With DFT-r2SCAN, we obtain for Ti3Cu3O (Fd-3m) a bulk modulus B_0 of 168 GPa. With DFT-r2SCAN, we obtain for a SmDyAl2O6(010) slab (Pmn21) a surface energy γ of 1.71 J m⁻². Calculations on the (111) surface of Sc2AsP (P4/nmm) with DFT-r2SCAN yield a surface energy γ of 0.89 J m⁻². With r²SCAN+rVV10, we obtain for tetragonal SiS2 (I-42d) (remark: no self-trapped carrier was found) a self-trapping energy for holes of 0.00 eV. With DFT-HSE06, we obtain for Sc(O2)(OH)·3H2O (Cm) a computed bandgap of 5.38 eV. Calculations on Nb6V2O7 (Fm-3m) with DFT-r2SCAN yield a magnetic moment per atom of 0.08 μB/atom. With DFT-r2SCAN, we obtain for Pt2NiAl (P4/mmm) a mass density of 14.59 g/cm^3, a formation energy ΔE_cp relative to the most competing phases of -31 meV atom⁻¹, a cohesive energy of 5.61 eV atom⁻¹ and a Fermi-level density of states of 0.42 per eV per atom. With DFT-r2SCAN, we obtain for Ta4Sb (P4/nmm) a ΔH_f of -0.06 eV atom⁻¹. With DFT-r2SCAN, we obtain for Cu2NiSn (Pmmn) a ΔH_f of -0.02 eV atom⁻¹. When Cu2NiSn (alloy, Fm-3m) is measured, the formation enthalpy is -56.39 kJ/mol (298 K, tin solution drop calorimetry). With r²SCAN+rVV10, we obtain for W2TeSe3 (P3m1) a bulk modulus B_0 of 50 GPa. Calculations on CsPdSe (C2/m) with DFT-HSE06 yield a computed bandgap of 0.00 eV. With r²SCAN+U+rVV10, we obtain for CuReO4 (Pbcn) an average volume per atom of 11.6 Å³/atom. Calculations on a Fe7Ni16B6(111) slab (F-43m) with DFT-r2SCAN (remark: on the FeNi side of (111), O next to Fe, H to Fe and Ni) yield a r2SCAN activation energy for dissociation of adsorbed H2O of 0.60 eV, a DFT-r2SCAN transition-state energy for bond cleavage in H2O of -0.16 eV and a r2SCAN final-state (FS) energy of H2O split into neighbouring adsorbates of -1.33 eV. With DFT-r2SCAN, we obtain for Ti2Nb3O7(PO4)3 (P2/c) a shear modulus of 68 GPa and an E-modulus of 168 GPa. With DFT-r2SCAN, we obtain for Ta3Ir12Ge2 (Cm) a ΔH_f of -0.54 eV atom⁻¹. Calculations on Na2Si2O5 (P2/c) with r²SCAN+rVV10 yield an average volume per atom of 13.9 Å³/atom. As measured, Na2Si2O5 (P21/c) has a volume of 13.64 Å³/atom (diffraction). Calculations on HfSnO3 (R-3) with DFT-HSE06 yield an average volume per atom of 19.5 Å³/atom. With DFT-HSE06, we obtain for Al8V7O24(PO4) (P1) an average volume per atom of 11.4 Å³/atom. Calculations on a Ti3Te2O12(11-23) slab (R-3) with DFT-r2SCAN yield a surface energy γ of 0.94 J m⁻². With DFT-r2SCAN, we obtain for a Ca2La3Ge3(11-20) slab (P63/mcm) an E_vac − E_F of 2.68 eV. Calculations on CaBe2N2 (P21/c) with HSEsol yield a computed smallest direct gap of 3.13 eV, a mass density of 2.68 g/cm^3 and a formation energy ΔE_cp relative to the most competing phases of 36 meV atom⁻¹. Calculations on AgIn(CO3)2 (R-3) with r²SCAN+rVV10 yield an average volume per atom of 11.5 Å³/atom. Calculations on a Ti5Ru10Sn2Si3(001) slab (C2/m) with r²SCAN+rVV10 yield a surface energy γ of 2.90 J m⁻². Calculations on the (010) surface plane of ScGe2 (scandium digermanide) (Cmcm) with DFT (LDA) yield a surface energy γ of 1.44 J m⁻². With DFT-r2SCAN, we obtain for Re5RuN2 (P2/m) an average volume per atom of 12.1 Å³/atom. With HSE06 with spin-orbit coupling where it matters, averaged at 300 K, over all directions, we obtain for AgCuMgSiTe3Se (Pc) an average effective mass of holes with the HSE06 hybrid functional of 0.56 m_0. With DFT-r2SCAN, we obtain for a HfNi10ZnGa8(312) slab (I4/m) (remark: on (312), C next to Hf, H to Hf and Ni) a dissociative adsorption barrier of gas-phase CH4 (r2SCAN) of 0.60 eV, a r2SCAN activation energy for dissociation of adsorbed CH4 of 0.93 eV, a DFT-r2SCAN transition-state energy for bond cleavage in CH4 of 0.60 eV and a r2SCAN final-state (FS) energy of CH4 split into neighbouring adsorbates of 0.14 eV. With DFT-r2SCAN, we obtain for the (111) surface of V3Ni2Si (Fd-3m) a surface energy γ of 2.53 J m⁻². With the study of a defect (r²SCAN+rVV10, against HSE06's band edges), we obtain for H at an interstitial site in K2PdTe2 (Immm) a defect formation energy at mid-gap under the most favorable growth conditions of 1.73 eV. With DFT-HSE06, we obtain for K5In(CN2)3 (P1) a computed smallest direct gap of 3.69 eV and a computed band gap including spin-orbit coupling of 3.61 eV. Calculations on GaWO3(OH)3 (P63) with DFT-HSE06 yield a computed smallest direct gap of 5.03 eV. Calculations on ilmenite cadmium titanium oxide with DFT-r2SCAN yield a bulk modulus B_0 of 171 GPa. In the lab, CdTiO3 (phase not stated) shows a bulk modulus of 214 GPa.